Calculated properties

Ga2NSb (P3m1), +1.5% shear strain between [1-100] and [0001] by PBEsol => shear stress component 0.141 GPa
Sc4PtNi2In (R-3m) by r²SCAN => E_f -0.68 eV/atom
SnSiO4 (Pmma) by HSE12s => computed band gap Eg 4.71 eV
Sr3HfSnO7 (I4mm), on the lattice of Ca3HfSnO7 by evGW0@r2SCAN => computed band gap Eg 5.84 eV
Hf3Ti3CoSeS (P-6), -1.6% biaxial strain in the (0001) plane by PBEsol => mean atomic volume 15.6 Å³ per atom
W4SeTe7 (Pm) by r2SCAN+rVV10 => computed direct band gap 0.941 eV
HgI (mercurous iodide) (I4/mmm), at 1 GPa by evGW@r2SCAN => computed band gap Eg 2.75 eV; vs experiment: HgI (I4/mmm): band gap = 2.37 eV (at 300 K, by optical absorption, on a single crystal)
HfTi3C3Si (R3m) by r²SCAN => E_f -0.94 eV/atom
Ru2Co5 (R-3m) by r²SCAN => E_f 0.12 eV/atom
AlB2-type niobium diboride by HSE06 => density of states within about 0.2 eV of the Fermi energy 0.276 states/eV per atom, avg. Fermi velocity vF 10.34 10⁵ m/s
Nb2Al (I4/mmm) by r²SCAN => density of states within about 0.2 eV of the Fermi energy 1.018 states/eV per atom, avg. Fermi velocity vF 2.826 10⁵ m/s, Hill-averaged shear modulus GH 48.05 GPa, aggregate Young's modulus Y (VRH) 130.8 GPa, c11 218.0 GPa, c12 151.6 GPa
Y4SnPTe2 (P2/m) by PBEsol => average distance from the Y site to its 6 nearest neighbors 3.000 Å
Hf2TaFe4Ge4 (Immm) by PBEsol+DMFT => computed band gap Eg 0.00 eV
Hg5S2Te3 (I-4m2), +2.25% shear strain between [001] and [110] by r²SCAN => average distance from each atom to its closest neighbor 2.677 Å, minimum first-shell distance around Te 2.797 Å, distance from Te to its farthest first-shell neighbor 2.843 Å
BaCaAl4O8 (Pm), -2.25% biaxial strain in the (100) plane by PBEsol => median ħω of optical transitions 11.28 eV, average in-plane stress (tensile positive) -6.996 GPa
CoRuNi2Cu8 (I4/mmm) by r²SCAN => mean atomic volume 11.5 Å³ per atom